[HSE12s+SOC] Pd3PtPb4 [Pm]: atomic volume = 21.0 Å³ per atom
[DFT-PBEsol] BeZn4S4Te [R3m], -1.2% uniaxial strain along [11-20]: atomic volume = 19.7 Å³ per atom
[DFT-r2SCAN] bismuth niobate (BiNbO4) [Cmc2_1], +2.25% uniaxial strain along [010]: atomic volume = 14.2 Å³ per atom; vs expt.: unstrained BiNbO4 (P-1): volume 13.55 Å³/atom (diffraction)
[DFT-HSE06] CeFeCoP2 [I-4m2]: atomic volume = 14.2 Å³ per atom
[DFT-PBEsol] Pt2Ge2TeS [P2_1]: atomic volume = 18.7 Å³ per atom
[DFT (LDA)] HgAt2 [P4_2/nmc]: atomic volume = 41.3 Å³ per atom
[DFT-r2SCAN] KTO (KTaO3) [Pm-3m], +1.5% uniaxial strain along [110]: atomic volume = 12.9 Å³ per atom; vs expt.: unstrained KTaO3 (Pm-3m): volume 12.69 Å³/atom (298 K, diffraction)
[TM] TiNiPd2 [P4/mmm]: atomic volume = 13.6 Å³ per atom